Computed values

We ran r²SCAN on Gd2NH2F (P-3m1, #164) and found that its net magnetic moment is 0.00 μB per atom.

When CsCdBr3 (I4/mcm) is calculated with r²SCAN, the net magnetic moment is 0.00 μB per atom.

When intermetallic KSrGa2Sn2 (P63/mmc, #194) is calculated with r²SCAN, the calculated band gap is 0.00 eV.

We ran r²SCAN+rVV10 on sodium gold sulfide (NaAuS) (Cmme, #67) and found that its density is 6.04 g/cm³ and its cohesive energy is 3.40 eV/atom.

We ran r²SCAN+U on strontium cobalt gallium oxide (Sr2CoGaO5) (P1, #1) and found that its volume is 13.2 Å³ per atom.

We ran HSE06+D3 on BaSiOTe2 (P212121) and found that its net magnetic moment is 0.00 μB per atom.

We ran r²SCAN+rVV10 on Cs3ScBr6 (Fm-3m) and found that its formation energy is -2.00 eV per atom.

When intermetallic Ru2VIn (Fm-3m, #225) is calculated with r²SCAN, the shear modulus is 101 GPa and the Young's modulus is 265 GPa.

When magnesium beryllium zinc arsenide (MgBeZnAs2) (P3m1, #156) is calculated with r²SCAN+rVV10, the volume is 17.8 Å³ per atom.

When Na5Y2Te4Cl3 (P3m1, #156) is calculated with r²SCAN, the calculated least direct gap is 2.18 eV.

When intermetallic TiMn2Fe4Ga6 (Immm, #71) is calculated with r²SCAN, the net magnetic moment is 1.00 μB per atom.

We ran r²SCAN+rVV10 on Fr2CdSnPo4 (I-42m, #121) and found that its volume is 42.6 Å³ per atom.

In experiments on Na4FeO4 (P-1), the ordered moment is 3.36 μB (for Fe, give or take 0.12, at 2 K, by neutron diffraction, on a powder). When sodium iron oxide (Na4FeO4) (P-1, #2) is calculated with PBE, the largest atomic moment is 2.67 μB, the magnetisation is 0.00 T and the lead of parallel spins over the best other order is -14 meV per magnetic atom.

When Fe2Ru(CN)6 (P-31m, #162) is calculated with r²SCAN, the volume is 13.6 Å³ per atom.

We ran r²SCAN+U on lithium vanadium oxide (Li4V3O8) (P1, #1) and found that its volume is 9.1 Å³ per atom.

We ran PBE on tantalum rhenium boride (Ta5ReB4) (P4/m, #83) and found that its bulk modulus is 285 GPa.

We ran r²SCAN+rVV10 on barium iridium phosphide (BaIrP) (P213, #198) and found that its calculated band gap is 0.00 eV.

When strontium chromium sulfide (Sr2CrS3) (P4/nmm, #129) is calculated with r²SCAN, the net magnetic moment is 0.00 μB per atom.

When lead zinc fluoride (PbZnF4) (I41/a, #88) is calculated with HSE06, the calculated least direct gap is 5.98 eV.

We ran r²SCAN on SrCa2TeO6 (P-1, #2) and found that its density is 4.40 g/cm³ and its cohesive energy is 5.10 eV/atom.

When cesium rhodium molybdenum telluride (CsRhMo2Te6) (P-1, #2) is calculated with r²SCAN+rVV10, the net magnetic moment is 0.00 μB per atom.

In experiments on BiTeCl (P63mc), the band gap is 0.77 eV (an absorption edge that doping may raise slightly, at 5 K, by infrared transmission, on thin flakes). We ran HSE06 on BiTeCl (P4/nmm, #129) and found that its calculated band gap is 1.00 eV.

We ran HSE06 on magnesium tin nitride (MgSnN2) (Pmc21, #26) and found that its formation energy is -0.36 eV per atom.

When iron tantalum oxide (Fe3TaO6) (P1, #1) is calculated with r²SCAN+U, the largest atomic moment is 3.91 μB, the magnetisation is 0.53 T and the lead of parallel spins over the best other order is -44 meV per magnetic atom.